* Ag (Im-3m), at 7.5 GPa: rSCAN DOS within ~0.2 eV of EF 0.263 states/eV per atom, ⟨vF⟩ 14.52 10⁵ m/s
* Mn8Sn (I4/mmm), +2% uniaxial strain along [001]: PET-OMat-S (machine-learned potential) average volume per atom 11.9 Å³ per atom
* CO2 (carbon dioxide) (P42/mnm), under 8 GPa pressure: LDA average volume per atom 9.4 Å³ per atom; vs lab value: CO2 (Pa-3) at ambient pressure: volume = 14.82 Å³/atom (150 K, diffraction)
* CrMn2Co (Fm-3m): LDA (VWN) (remark: doubtful) DOS within ~0.2 eV of EF 0.420 states/eV per atom, ⟨vF⟩ 2.924 10⁵ m/s, near-EF spin polarization 39.34 %, maximum spin magnetic moment on a single atom 2.721 μ_B
* KSbF4 (C2): r²SCAN enthalpy of formation -2.74 eV per atom
* ZnNiO2 (R3m), ↑↑↓↓ spin order: LDA magnetization M 0.00 μ_B/atom
* Al2Te3 (aluminium telluride) (I41md), uniaxial [110] strain of +1.2%: r²SCAN average volume per atom 36.0 Å³ per atom
* Fe2PbSi (P4/mmm): WC magnetization M 0.84 μ_B/atom
* Li3MgRe2Pd18 (I4mm): r²SCAN DOS within ~0.4 eV of EF 0.901 states/eV per atom
* Ga2Si2Se7 (C2/m): SCAN average volume per atom 25.5 Å³ per atom
* ordered Hg0.4Cd0.6S0.8Te0.2 (R3m): r²SCAN ρ_calc 6.013 g cm⁻³, average nearest-neighbor distance ⟨dNN⟩ 2.577 Å, cell length a 4.263 Å, c-axis lattice parameter 52.34 Å, mean distance between the mercury site and the 4 closest atoms 2.684 Å
* XeCl4 (I4/m), under 4 GPa pressure: HSE06+D3(BJ) calculated Eg (direct) 3.156 eV, hole eff. mass (directional harmonic avg.) 1.248 m_e